Computed values

compound  space group  system  functional  remark  result  experimental value
orthorhombic LaTe2 (lanthanum ditelluride)  No. 28  (100) surface plane, 15.8 Å film  vdW-DF  doubtful: it includes the strain energy of another functional's geometry  surface energy per unit area 0.59 J m-2  -
GeSb2Te4  R-3m  (10-11) surface, 7.3 Å film  LDA  doubtful: the average over energy may be far from the value at the Fermi level itself, and can even change the other way  electronic DOS in a window of about ±0.2 eV centered on the Fermi energy 0.541 states/eV per atom  -
B2 cesium iodide(110) surface  -  15.9 Å film  HSE  -  VBM depth below vacuum 5.62 eV  CsI (Pm-3m): ionisation energy = 6.45 eV (photoelectric threshold)
WZ aluminum arsenide(11-20) surface  -  6.0 Å film  GGA-PBE  doubtful: it includes the strain energy of another functional's geometry  surface energy per unit area 0.71 J m-2  -
trigonal ZnCdSe2(11-20) surface  No. 156  4.1 Å film  PW91+U  doubtful: it includes the strain energy of another functional's geometry  surface energy per unit area 0.19 J m-2  -
tetragonal NbC (niobium monocarbide)  No. 139  S dopant on a C site (SC), under +1.6% of biaxial strain in the (001) plane, 25% S  rSCAN  -  electronic DOS in a window of about ±0.4 eV centered on the Fermi energy 0.429 states/eV per atom  -
cubic Mg (magnesium)  No. 225  -  GGA-PBEsol  -  electronic DOS in a window of about ±0.4 eV centered on the Fermi energy 0.461 states/eV per atom  -
orthorhombic SiC (silicon carbide)  No. 44  neutral Si monovacancy (VSi), under +2.25% of biaxial strain in the (110) plane, 32-atom cell  GGA-PBE  -  total magnetic moment per cell 2 Bohr magnetons  -
Sc2InGaN4  I4/mmm  -  GGA-PBEsol  -  enthalpy of formation -1.18 eV atom⁻¹  -
AlGaSr  -  slab model of the (11-20) surface, about 11 Å thick, with Cd for the outermost Al  GGA-PBE  -  WF 3.65 eV  -
trigonal AlGaAsSb(11-20) surface  No. 156  8.4 Å film  GGA-PBE  -  VBM depth below vacuum 5.00 eV  -
FeB-type titanium monosilicide(010) surface  No. 62  7.3 Å film  GGA-PBEsol  -  WF 4.01 eV  -
L10 ZnNi(110) surface  No. 123  11.5 Å film  LDA  -  surface energy per unit area 2.13 J m-2  -
trigonal Cd3SSeTe  No. 156  -  SevenNet-0 (machine-learned potential)  -  elastic constant C44 10.30 GPa; polycrystalline Poisson's ratio ν (Hill average) 0.371  -
monoclinic Sn2GeSi  No. 8  -  GGA-PBEsol  -  enthalpy of formation 0.15 eV atom⁻¹  -
orthorhombic Al3InSb4  No. 25  -  HSE06@PBE  -  calculated largest gap near E_F 1.453 eV; calculated gap between the highest occupied and lowest unoccupied levels 1.453 eV  -
Pd2InSb  Pmma  (100) surface, 10.5 Å film  r²SCAN  -  electronic DOS in a window of about ±0.2 eV centered on the Fermi energy 0.312 states/eV per atom  -
corundum-type gallium(III) oxide(0001) surface  -  6.7 Å film  HSE06@PBE  -  VBM depth below vacuum 8.51 eV  -
cubic NbHf3N4  No. 221  -  AM05  -  electronic DOS in a window of about ±0.4 eV centered on the Fermi energy 0.398 states/eV per atom  -
hexagonal TaTe2 (tantalum ditelluride)  No. 194  two-dimensional crystal, 5 layers  GGA-PBE  -  calculated energy band gap 0.00 eV  bulk TaTe2 (C2/m): band gap = 0 eV (metallic, no gap)
trigonal Sn4Cu3Au(10-10) surface  No. 164  10.8 Å film  GGA-PBEsol  -  calculated energy band gap 0.00 eV  -
rock salt tin monoselenide(001) surface  -  9.0 Å film  LAK  -  electron affinity χ 3.50 eV  SnSe (orthorhombic (GeS-type, Pnma)): electron affinity = 4.03 eV ((100) face, photoemission plus optical absorption)
wurtzite ZnS  P63mc  -  GGA-PBE  -  lattice parameter a 3.846 Å; unit-cell parameter c 6.308 Å; ρ_calc 4.004 g cm⁻³; mean nearest-neighbour distance 2.357 Å; minimum interatomic distance 2.357 Å  a = 3.811, c = 6.234 Å (wurtzite, 300 K), density = 4.09 g/cm³ (wurtzite 2H, X-ray density)
monoclinic SnGeSSe3  No. 6  two-dimensional crystal, 1 layer  HSE  -  calculated direct gap E_g,dir 1.121 eV  -